crystal; space group; case; theory; remark; result; experimental value
D03 Fe₃Ge; -; Mo incorporated on the Fe sublattice (next to 4 Fe and 4 Ge), 1-in-24 replacement; MACE-MPA-0 (machine-learned potential); -; energy of substitution 0.7 eV; -
LaLuGa₂O₆; R32; -; r2SCAN; -; E_f -2.9 eV per atom; -
SrPd₂In(10-10) slab; P6₃/mmc; 4.0 Å slab; PBEsol; doubtful; electronic density of states near the Fermi level (within about 0.2 eV) 0.552 states/eV per atom; -
LaRhNiAl₂; P4/nmm; -; HSE06; -; computed energy gap 0.0 eV; -
CuAlSe2; P42/m; (101) surface, 8.3 Å film; PBEsol+D3(BJ); -; electron affinity χ 3.7 eV; -
Ba₂SrHf₂O₇; I4/mmm; neutral Hf vacancy, relative to the pure elements, supercell of 24 atoms; r2SCAN+D3(BJ)-ATM; doubtful: it includes the strain energy of another functional's geometry; defect formation enthalpy ΔHf 17.4 eV; -
LSO; P2₁/c; W incorporated on the Lu sublattice (site 2 of 2), 1-in-8 replacement; HSEsol; -; "computed widest DOS gap near the Fermi level EF 2.835 eV; computed HOMO-LUMO gap 2.583 eV; total spin magnetic moment of the cell 3 Bohr magnetons; largest single-site spin moment (m_max) 1.701 Bohr magnetons"; undoped Lu2SiO5 (C2/c): optical gap = 6.6 eV (8 K)
Fr₂RuF₆; P-3m1; neutral Ru self-interstitial, periodic cell with 27 atoms; PBEsol; -; "electronic density of states near the Fermi level (within about 0.4 eV) 0.432 states/eV per atom; spin polarisation of the electronic states near the Fermi level -68.65 %; total spin magnetic moment of the cell 4 Bohr magnetons; largest single-site spin moment (m_max) 1.099 Bohr magnetons"; -